DFT results

PBE predicts that W3GeSi5 in Fmm2 (-1% [001] uniaxial strain) (remark: doubtful) has an electronic DOS in a window of about ±0.2 eV centered on the Fermi energy of 0.097 states/eV per atom.

PBEsol gives zinc-blende gallium phosphide in F-43m a direction-averaged hole mass mh (harmonic mean) of 0.205 m0. In experiments on it, the hole mass is 0.67 m_e (sphalerite).

r2SCAN gives Ti3NbSi2Ge2 in Pmm2 (+0.8% biaxial strain parallel to (001)) a maximum first-shell bond length around silicon of 2.962 Å and a (001) out-of-plane strain of -0.657 %.

PBEsol gives the titanium tin oxide TiSn3O8 in Pmmm a density ρ of 7.041 g/cm3, an average distance from each atom to its closest neighbor of 2.140 Å, a cell parameter a of 3.502 Å, a lattice parameter b of 5.009 Å, a c of 7.151 Å and a ⟨d⟩ from the Ti site to its 8 NNs of 2.124 Å.

PBEsol predicts that CuGaSe2 in P4/mmm has a mean atomic volume of 18 Å3/atom. When CuGaSe2 (I-42d) is measured, the volume is 21.76 Å³/atom (293 K, diffraction).

HSE06@PBE predicts that MgZnCl4 in P2/m (on the lattice of CdZnCl4) has a calculated VBM–CBM gap of 5.3 eV.

PBEsol predicts that alpha-germanium telluride (-1.6% biaxial strain parallel to (0001)) has a mean atomic volume of 26 Å3/atom. In the lab, unstrained GeTe (Fm-3m) shows a volume of 27.27 Å³/atom (diffraction).

r2SCAN gives PtPdSe4O10 in P-1 a calculated minimum direct energy gap of 0.901 eV.

HSE06@PBE predicts that Zn2Li2PAs in R3m (+1.2% biaxial strain parallel to (0001)) has a calculated minimum direct energy gap of 1.621 eV.

PBE predicts that PbGe2SiS5 in Cm has a formation energy per atom of -0.3 eV atom⁻¹.

PBEsol gives Ga3P2N in Cc an electron band mass of 0.12 m0.

PET-OMAD-S (machine-learned potential) predicts that Ag3VO4 in P-1 has a mean atomic volume of 14 Å3/atom. Measurements on Ag3VO4 (C2/c) find a volume of 14.58 Å³/atom (100 K, diffraction).

r2SCAN gives the rubidium iron oxide Rb3Fe2O4 in Fdd2 a magnetic moment per atom of 1.0 μ_B/atom.

r2SCAN predicts that CoSeO3F in P2_1/c has a magnetic moment per atom of 0.0 μ_B/atom.

PBE predicts that the Mn-Ni-Sn compound Mn2NiSn in Ama2 has a cell parameter a of 4.267 Å, a lattice parameter b of 9.382 Å, a c of 5.571 Å, a density ρ of 8.557 g/cm3 and an average distance from each atom to its closest neighbor of 2.509 Å.

r2SCAN gives hcp scandium (external pressure of 6 GPa) an electronic DOS in a window of about ±0.2 eV centered on the Fermi energy of 1.731 states/eV per atom and a Fermi-surface average of vF of 2.680 10⁵ m/s.